We ran RPBE on CeRu4Sb12 (space group Im-3) and found that its theoretical lowest direct bandgap is 0.10 eV. When it is measured, the optical gap is 0.05 eV (filled skutterudite, optical).
When B2 LaMg is calculated with r2SCAN, the ΔH$_{f}$ is -0.12 eV/atom. In experiments on it, the formation enthalpy is -24.3 kJ/mol (298 K).
We ran HSE06 on Na2ZnSn2S6 (space group Fdd2) and found that its theoretical band-gap energy is 2.89 eV. In the lab, it shows a band gap of 2.71 eV (orthorhombic).
When manganosite (manganese(II) oxide) is calculated with HSE06, the highest zone-center phonon frequency with LO-TO splitting is 542 cm⁻¹ and the LO phonon frequency at Γ is 542 cm⁻¹. As measured, it has a zone-centre LO phonon of 570 cm⁻¹ (reflectance).
When Ba2Cu3O4Cl2 (space group I4/mmm) is calculated with rev-vdW-DF2, the theoretical band-gap energy is 0.00 eV.
When cubic strontium fluoride is calculated with vdW-DF2, the ΔH$_{f}$ is -4.29 eV/atom. Measurements on it find a formation enthalpy of -1216.3 kJ/mol, or -4.202 eV/atom (298 K).
When tetragonal RhTi is calculated with HSE06+D3, the atomic volume is 13.9 Å³ per atom. In the lab, RhTi (P4/mmm) shows a volume of 14.60 Å³/atom (diffraction).
We ran HSE06+D3 on Co$_{2}$SiTi (space group Fm$\bar{3}$m, cubic) and found that its μ$_{spin}$(Co) is 1.35 Bohr magnetons and its μ$_{spin}$(Ti) is 0.31 Bohr magnetons.
When LiH (space group Fm-3m) is calculated with LDA, the highest zone-center phonon frequency with LO-TO splitting is 1099 cm⁻¹ and the LO phonon frequency at Γ is 1099 cm⁻¹. When it is measured, the zone-centre LO phonon is 1114 cm⁻¹.
When kosmochlor (CrNaO$_{6}$Si$_{2}$) is calculated with HSEsol, the bulk modulus B is 138 GPa. Measurements on CrNaO6Si2 (C2/c) find a bulk modulus of 127.5 GPa (single crystal, single-crystal X-ray P-V data to 9.28 GPa).
When rock-salt rubidium bromide (space group Fm$\bar{3}$m, cubic) is calculated with RPBE, the rigidity modulus μ of the isotropic aggregate is 5.31 GPa, the aggregate Young's modulus is 13.3 GPa, the Poisson's ratio of a randomly oriented polycrystal is 0.256, the elastic constant C$_{11}$ is 19.0 GPa, the elastic constant C$_{12}$ is 4.2 GPa and the elastic constant C$_{13}$ is 4.2 GPa. Measurements on it find a shear modulus of 6.5 GPa (polycrystal, 298 K), a Young's modulus of 16.71 GPa (NaCl structure, polycrystal, 298 K, Voigt-Reuss-Hill average of single-crystal constants, from single-crystal elastic constants), a Poisson's ratio of 0.29 (polycrystal, 298 K), a C11 of 31.4 GPa (NaCl type, single crystal, 298 K) and a C12 of 4.8 GPa (single crystal).
When hafnium tin carbide MAX phase is calculated with r2SCAN, the bulk modulus B is 147 GPa. When Hf2SnC (P63/mmc) is measured, the bulk modulus is 169 GPa (211 MAX phase, hexagonal, powder, 300 K, high-pressure energy-dispersive XRD in DAC).
We ran r2SCAN+D4 on C14 Os$_{2}$Y (space group P6$_{3}$/mmc, hexagonal) and found that its a is 5.261 angstrom and its cell parameter along the c axis is 8.894 angstrom. Experiment gives it a = 5.303, c = 8.786 Å (MgZn2 type).
When monoclinic lanthanum vanadate is calculated with SCAN, the atomic volume is 13.8 Å³ per atom. Measurements on LaVO4 (P21/c) find a volume of 13.90 Å³/atom (293 K, diffraction).
We ran BEEF-vdW on L12 FeNi$_{3}$ and found that its net spin moment is 1.23 Bohr magnetons per atom. As measured, FeNi3 (Pm-3m) has a saturation moment per atom of 1.183 μB (magnetic induction).
We ran MS2 on YCu2 (space group Imma) and found that its rigidity modulus μ of the isotropic aggregate is 22.2 GPa, its aggregate Young's modulus is 61.6 GPa, its Poisson's ratio of a randomly oriented polycrystal is 0.386, its elastic constant C$_{11}$ is 139 GPa, its elastic constant C$_{12}$ is 62.3 GPa and its elastic constant C$_{13}$ is 93.8 GPa.
When ferroelectric LiTaO3 (space group R3c) is calculated with r2SCAN, the ΔH$_{f}$ is -2.95 eV/atom. As measured, it has a formation enthalpy of -1419.2 kJ/mol (hexagonal, 298 K).
When Hf$_{3}$Si$_{2}$ (space group P4/mbm, tetragonal) is calculated with LDA, the atomic volume is 17.1 Å³ per atom.
We ran revPBE on K2Te (space group Fm-3m) and found that its ΔH$_{f}$ is -1.04 eV/atom.
When perovskite KNiF3 (space group Pm-3m) is calculated with B3LYP, the theoretical band-gap energy is 5.87 eV. Experimentally, it has a band gap of 6.2 eV (cubic perovskite, approximate value).
We ran OFR2 on Bi6Cu3S10I (space group Pnma) and found that its a is 17.379 angstrom, its cell length b is 3.968 angstrom and its cell parameter along the c axis is 27.199 angstrom. In experiments on it, a = 17.476, b = 4.008, c = 27.391 Å (296 K, diffraction, on the paper's own axes).
We ran r2SCAN on BFeO$_{4}$Pb (space group Pnma, orthorhombic) and found that its energy required to separate the solid into free neutral atoms is 5.47 eV/atom.
When rock-salt rubidium iodide is calculated with PBEsol (remark: of the electrons alone, at long wavelengths), the refractive index n is 1.69 and the Δn is 0.000. Experiment gives it a refractive index of 1.633 (at 750 nm).
We ran r2SCANh on rock-salt SrS (space group Fm-3m) and found that its atomic volume is 27.5 Å³ per atom. In experiments on it, the volume is 27.26 Å³/atom (diffraction).